r2SCAN+U predicts that Ti<sub>2</sub>YO<sub>5</sub> (Pmn2<sub>1</sub>) has a largest local moment of 0.59 μ_B and a magnetisation μ<sub>0M</sub> of 0.00 T.
r2SCAN+rVV10 gives a neutral Cd vacancy in Cd4TeS3 (I-42m) (Cd-rich) a defect formation energy of 3.5 eV.
r2SCAN predicts that the (1 1 1) Tl<sub>3</sub>Sc surface (Pm-3m) (remark: on (111), next to Sc) has a H<sub>2</sub>O dissociated-state energy with the fragments next to each other (r2SCAN meta-GGA) of -0.89 eV.
r2SCAN, against HSE06's band edges predicts that a gallium dopant on a tantalum site in M'-TaYO<sub>4</sub> has a donor level below the CBM of 4.67 eV, an ionisation energy of the defect's deepest level with respect to the closer band edge of 1.96 eV, a defect-related photoluminescence (PL) peak energy of 2.46 eV and a classical capture barrier of 1.22 eV.
r2SCAN+U gives the (2 0 -1) RhNi<sub>15</sub>Sr<sub>16</sub>O<sub>48</sub> surface (Cm) a surface energy of 0.8 J/m2.
DD-RSH-CAM with spin-orbit coupling gives PbBaSi<sub>2</sub>O<sub>6</sub> (P2<sub>1</sub>) a theoretical band-gap energy of 6.4 eV.
Experimentally, ZrC (Fm-3m) has a density of 6.7 g/cm³ (fcc) and a cohesive energy of 7.875 eV per atom (NaCl type). r2SCAN predicts that rock-salt ZrC has a ρ of 6.56 g/cm³, a cohesive energy of 7.65 eV atom⁻¹ and a density of states at the Fermi level of 0.129 per eV per atom.
HSE06 gives chalcopyrite MgSiAs<sub>2</sub> (carriers: electrons) a m<sub>e</sub>* (HSE06, lightest direction) of 0.33 m_e, a maximum eigenvalue of the electron effective mass tensor at the HSE06 level of 0.40 m_e, an assured DOS mass m<sub>d</sub>* for electrons from HSE06 of 0.34 m_e, a N<sub>v</sub>*K* (electrons, HSE06) of 1, an assured HSE06 conduction-band complexity factor of 1 and a smallest HSE06 direct gap between the first and second conduction bands near the band edge of 0.64 eV.
r2SCAN predicts that Co<sub>6</sub>Sr<sub>7</sub>O<sub>19</sub> (P2/c) has a shear modulus of 55 GPa and an elastic modulus of 144 GPa.
r2SCAN gives the (113) surface of Ta6Nb3Ru (P21/m) a work function Φ of 4.7 eV.
HSE06 gives ScRbO<sub>2</sub> (P6<sub>3</sub>/mmc) a theoretical band-gap energy of 5.1 eV.
As measured, Li2CO3 (C2/c) has a volume of 9.88 Å³/atom (diffraction). HSE06 predicts that zabuyelite (Li<sub>2</sub>CO<sub>3</sub>) (C2/c) has a cell volume per atom of 10 Å³/atom.
r2SCAN+rVV10 predicts that Ti<sub>6</sub>ON<sub>2</sub> (P-31m) has an enthalpy of formation of -1.7 eV atom⁻¹.
HSE06 gives InAsSe3 (Cmc21) a theoretical band-gap energy of 1.2 eV.
r2SCAN gives NbTi<sub>2</sub>C<sub>2</sub> (R-3m) a cell volume per atom of 12 Å³/atom.
HSE06 with spin-orbit coupling predicts that NbTl<sub>2</sub>CsS<sub>4</sub> (I-42m) has an E<sub>g</sub>,dir − E<sub>g</sub> (HSE06+SOC) of 0.07 eV and an E<sub>g</sub>(HSE06) − E<sub>g</sub>(HSE06+SOC) of 0.20 eV.